rhombohedral InS (space group #166), +1.5% shear deformation between [11$\bar{2}$0] and [0001] / HSE06+D3 (remark: without LO-TO splitting) / highest-frequency Γ mode without LO–TO splitting: 296 cm-1 [observed: unstrained InS (Pnnm): highest zone-centre phonon = 317.6 cm⁻¹ (single crystal, 300 K, Raman scattering)]
ω-Ti, uniaxially strained by +1.2% along [1$\bar{1}$00] / GGA-PBEsol / lowest q = 0 optical phonon frequency ν$_{opt}$ (minus sign if imaginary): 140.4 cm-1
tetragonal Cs$_4$In$_4$PoTe$_3$ (space group #107) / PET-MAD-S 1.6 (machine-learned potential) / enthalpy of formation: -0.7 eV/atom
tetragonal LaMg$_4$Zn (space group #123) / r2SCAN+rVV10 / enthalpy of formation: -0.1 eV/atom
monoclinic In$_4$O$_5$Te (space group #12) / HSE / density of states N(E) averaged over approximately E$_F$ ± 0.2 eV: 0.078 states/eV per atom
rhombohedral Se$_8$Sn$_3$Te (space group #166) / r2SCAN-L (remark: doubtful: it includes the strain energy of another functional's geometry) / enthalpy of formation: -0.3 eV/atom
tetragonal AlCuPt$_2$ (space group #99) / LDA (remark: doubtful: it includes the strain energy of another functional's geometry) / enthalpy of formation: -0.5 eV/atom
trigonal Al$_4$N$_3$P (space group #156), under an applied pressure of 3 GPa / OFR2 / computed band gap: 0.0 eV